Simulation summary

| compound | symmetry | case | method | calculated bandgap energy [eV] | expt. |
|---|---|---|---|---|---|
| YGa₅N₆ | P3m1 | - | WC | 1.75 | - |
| wurtzite AlAs | P63mc | - | GW (G₀W₀@PBE) | 2.36 | AlAs (F-43m): band gap = 2.16 eV (298 K) |
| magnesium tin nitride (MgSnN₂) | R3m | - | HSE06 | 0.73 | MgSnN2 (alloy, Fm-3m): band gap = 2.3 eV |
| La₂ZnHfO₆ | Fm3̄m | - | PBEsol | 1.81 | - |
| CoFe | Pm-3m | +3% uniaxial strain along [111] | WC | 0.00 | unstrained CoFe (phase not stated): band gap = 0 eV (metallic, no gap) |
| cubic cesium lead fluoride | Pm3̄m | - | r2SCAN+D3(BJ) | 3.29 | - |
| BaPbSn₂O₆ | P4/mmm | -1% [100] uniaxial strain | PBEsol | 1.12 | - |
| monoclinic zirconia | - | +1% [001] uniaxial strain | HSE06@PBE | 5.59 | unstrained ZrO2 (P21/c): band gap = 5.5 eV |
| CsAu3O2 | P-3m1 | - | GW (G₀W₀@PBE) | 3.36 | - |
| pyrite-type SiO2 | Pa-3 | at 8 GPa | optB88-vdW | 4.31 | SiO2 (phase not stated) at ambient pressure: band gap = 9.0 eV (indirect) |
| Re₂Co₄TlGa | R3̄m | at the lattice parameters of Mn₂Co₄TlGa | r2SCAN | 0.00 | - |
| W3MoSe8 | Pmm2 | at 3 GPa | GLLB-SC | 1.04 | - |